First-principles data

According to r2SCAN, AlIn$_{3}$P$_{3}$As (space group Pm) has a crystal density of 4.488 g/cm3, a mean distance to the closest neighbouring atom of 2.475 Å, a lattice parameter a of 7.151 Å, a cell parameter along the b axis of 4.127 Å, a c of 7.169 Å and an angle between the a and c axes of the conventional cell of 109.4 deg.
At the r2SCAN level, Co$_{9}$NbHf$_{2}$ (space group R$\bar{3}$m) shows a crystal density of 11.05 g/cm3, a mean distance to the closest neighbouring atom of 2.419 Å, a lattice parameter a of 4.687 Å, a c of 23.22 Å and a mean bond length between the Nb site and its 20 nearest neighbours of 2.940 Å.
According to PBEsol, SnNi (space group Pm$\bar{3}$m) has a crystal density of 9.377 g/cm3, a mean distance to the closest neighbouring atom of 2.733 Å, a lattice parameter a of 3.155 Å and a mean bond length between the Sn site and its 12 nearest neighbours of 2.873 Å.
At the r2SCAN level, Ag$_{2}$Cs$_{4}$AsSb (space group Amm2) shows a crystal density of 4.911 g/cm3, a mean distance to the closest neighbouring atom of 3.176 Å, a lattice parameter a of 6.734 Å, a cell parameter along the b axis of 11.46 Å, a c of 8.270 Å and a mean bond length between the Ag site and its 2 nearest neighbours of 2.616 Å.
According to HSE06, RbLiAg2Se2 (space group C2/m) has a crystal density of 3.859 g/cm3, a mean distance to the closest neighbouring atom of 2.650 Å, a lattice parameter a of 9.955 Å, a cell parameter along the b axis of 6.018 Å, a c of 6.695 Å and an angle between the a and c axes of the conventional cell of 89.84 deg.
According to PBEsol, In4GaSb4As (space group I-4m2) has a crystal density of 5.642 g/cm3, a mean distance to the closest neighbouring atom of 2.728 Å, a lattice parameter a of 4.509 Å, a c of 31.59 Å and a mean bond length between the Sb site and its 4 nearest neighbours of 2.773 Å.
At the HSE06 level, Pb3SSe2 (space group C2/m) (C2/m order) shows a crystal density of 7.906 g/cm3, a mean distance to the closest neighbouring atom of 3.020 Å, a lattice parameter a of 7.471 Å, a cell parameter along the b axis of 12.95 Å, a c of 7.476 Å and an angle between the a and c axes of the conventional cell of 109.5 deg.
At the PBEsol level, CoNiAg6 (space group Cmmm) shows a crystal density of 10.38 g/cm3, a mean distance to the closest neighbouring atom of 2.629 Å, a lattice parameter a of 2.928 Å, a cell parameter along the b axis of 4.575 Å, a c of 18.27 Å and a mean bond length between the Ag site and its 14 nearest neighbours of 2.913 Å.
According to PBEsol, CuCo$_{7}$Ta$_{3}$Mo (space group P3m1) has a crystal density of 12.68 g/cm3, a mean distance to the closest neighbouring atom of 2.454 Å, a lattice parameter a of 4.717 Å, a c of 7.580 Å and a mean bond length between the Mo site and its 16 nearest neighbours of 2.783 Å.
According to r2SCAN, Ag$_{5}$Ba (space group P6/mmm) has a crystal density of 8.252 g/cm3, a mean distance to the closest neighbouring atom of 2.937 Å, a lattice parameter a of 5.857 Å, a c of 4.584 Å and an average distance from the Ag site to its first coordination shell of 2.875 Å. In the lab, it shows a = 5.803, c = 4.612 Å (diffraction).
According to HSE06+D3, IrAsO$_{2}$F$_{6}$ (space group Cmmm) has a crystal density of 4.896 g/cm3, a mean distance to the closest neighbouring atom of 1.795 Å, a lattice parameter a of 5.878 Å, a cell parameter along the b axis of 8.151 Å, a c of 5.850 Å and a mean bond length between the As site and its 2 nearest neighbours of 1.587 Å.
According to PBEsol, ZnAg$_{2}$Y (space group C2/c) has a crystal density of 7.982 g/cm3, a mean distance to the closest neighbouring atom of 2.706 Å, a lattice parameter a of 5.266 Å, a cell parameter along the b axis of 12.85 Å, a c of 5.194 Å and an angle between the a and c axes of the conventional cell of 118.9 deg.
At the PBEsol level, AgSbTe2 (space group Cmmm) shows a crystal density of 7.539 g/cm3, a mean distance to the closest neighbouring atom of 2.934 Å, a lattice parameter a of 5.975 Å, a cell parameter along the b axis of 8.369 Å, a c of 4.271 Å and a mean bond length between the Ag site and its 6 nearest neighbours of 2.940 Å. When AgSbTe2 (Fm-3m) is measured, the density is 7.12 g/cm³ (X-ray density).
At the r2SCAN level, Mn$_{3}$V$_{4}$ (space group R$\bar{3}$m) shows a crystal density of 7.360 g/cm3, a mean distance to the closest neighbouring atom of 2.456 Å, a lattice parameter a of 4.053 Å, a c of 17.54 Å and a mean bond length between the Mn site and its 8 nearest neighbours of 2.477 Å.
According to r2SCAN, Ta2Se5 (space group C2/c) has a crystal density of 7.219 g/cm3, a mean distance to the closest neighbouring atom of 2.435 Å, a lattice parameter a of 15.77 Å, a cell parameter along the b axis of 6.558 Å, a c of 6.960 Å and an angle between the a and c axes of the conventional cell of 104.7 deg.
At the PBEsol level, Co$_{10}$Cu$_{2}$MoW$_{3}$ (space group P4/mmm) shows a crystal density of 12.43 g/cm3, a mean distance to the closest neighbouring atom of 2.507 Å, a lattice parameter a of 5.121 Å, a c of 6.948 Å and a mean bond length between the Co site and its 12 nearest neighbours of 2.526 Å.